At the r2SCAN level, the (11-20) surface of Au3AgIn (P3m1) (9.2 Å film) (remark: doubtful: it includes the strain energy of another functional's geometry) shows a γ_surf of 0.8 J m⁻².
According to PBE+D3, a neutral vacancy on the Cu sublattice (VCu) in Ba2CuO2Cl (R-3m) (24 atoms/cell) has a total spin magnetic moment of the cell of 1.001 Bohr magnetons and a largest local spin magnetic moment μ_spin of 0.150 Bohr magnetons.
At the MACE-MPA-0 (machine-learned potential) level, WGeSi (P4/mmm) shows a G_VRH of 150.1 GPa, a VRH-averaged elastic modulus E of 365.2 GPa, an elastic stiffness c11 of 392.1 GPa, an elastic stiffness c12 of 154.1 GPa, an elastic stiffness c13 of 103.3 GPa and an elastic stiffness c33 of 427.6 GPa.
According to LDA, Te on the As site (TeAs) (site 1 of 3) in AlBAs2 (I2_12_12_1) (site fraction 1/16) has a calculated widest gap in the density of states around E_F of 0.635 eV and a calculated energy gap between occupied and unoccupied states of 0.000 eV.
According to LDA, LiAgTa2O6 (R32) has an elastic Debye temperature θ_D of 428.9 K.
At the vdW-DF-C09 level, a neutral H interstitial in CaO (I4/mmm) (under +3% of biaxial strain in the (001) plane, 32-atom cell, O-rich) (remark: doubtful: it includes the strain energy of another functional's geometry) shows a formation enthalpy of 2.6 eV.
According to MACE-MPA-0+D3(BJ) (machine-learned potential), a sheet of Sn4S5Se3 (P3m1) (1 layer) has a cleavage energy E_cl of 0.4 J m⁻².
At the PBE+D3(BJ) level, BiSb5Se3Te6 (Cm) shows a V/N of 30 A^3/atom.
At the PBEsol level, a (11-20)-oriented CdHgSe2 surface (P3m1) (6.5 Å thin film) shows an E_vac − E_VBM of 5.7 eV.
According to LDA, a (001)-oriented Mg6SiSn2 surface (Immm) (14.0 Å thin film) has an E_vac − E_VBM of 4.0 eV.
According to SCAN, Nb3Cr3Ga2 (R32) (remark: doubtful: it includes the strain energy of another functional's geometry) has a heat of formation of 0.0 eV/atom.
According to PBE, a neutral Mg self-interstitial (Mg_{i}) in La2MgIn9 (P-3m1) (36 atoms/cell) has a density of states within about 0.4 eV of the Fermi energy of 0.525 states/eV per atom.
At the PBEsol level, a (100)-oriented NbW surface (Cmmm) (9.6 Å thin film) shows a mean NN distance of 2.691 Å, a film thickness (nucleus to nucleus) of 7.966 Å and a closest atom–atom distance of 2.623 Å.
According to r2SCAN, SrCu2Sb2 (P4/nmm) has a density of states within about 0.4 eV of the Fermi energy of 0.285 states/eV per atom.
At the PBE level, the (001) surface of LuNi4P2 (P42/mnm) (5.3 Å film) shows an E_vac − E_F of 4.1 eV.
At the revPBE level, a neutral H interstitial in HfC (P63mc) (32-atom cell, C-rich) (remark: doubtful: it includes the strain energy of another functional's geometry) shows a formation enthalpy of 0.4 eV.
According to r2SCAN, a (11-20)-oriented Ga4P2AsSb surface (R3m) (6.0 Å thin film) has an E_vac − E_VBM of 5.3 eV.
According to PBE+D3(BJ), Hg on the Ga site (HgGa) (site 1 of 4) in In3Ga4AlSe8 (P3m1) (x_Hg = 8.33%) has a lattice parameter a of 3.884 Å, a c-axis lattice parameter of 32.14 Å, an average bond length at the dopant site (4 nearest neighbors) of 2.699 Å and an atomic volume change ΔΩ/Ω_0 of 0.201 %.
According to PET-OMat-S (machine-learned potential), Cu on the Ru site (CuRu) in MoRu (P-6m2) (site fraction 1/18) has an energy of substitution of 0.6 eV.
According to HSE06@PBE, a 2D slab of Ga2TeSe (P-3m1) (1L nanosheet) has a calculated lowest direct band-gap energy E_dir of 1.927 eV. As measured, GaTe0.5Se0.5 (alloy, monoclinic, C2/m) has a band gap of 1.8 eV (nanostructure, photoluminescence).
According to PET-OMAD-S (machine-learned potential), the (11-20) surface of BaSn5 (P6/mmm) (5.3 Å film) has a γ_surf of 0.4 J m⁻².
At the LDA level, a neutral C self-interstitial (C_{i}) in WC (R3m) (28 atoms/cell) shows a density of states within about 0.4 eV of the Fermi energy of 0.305 states/eV per atom.
According to PET-MAD-S 1.6 (machine-learned potential), P on the Si site (PSi) (site 4 of 4) in GeSi7 (P-4m2) (1-in-28 doping, with -3% equibiaxial strain parallel to (001)) has an energy of substitution of -0.1 eV.
At the LDA level, a (110)-oriented TiRuNiAl surface (P4mm) (8.6 Å thin film) shows an E_vac − E_F of 4.8 eV.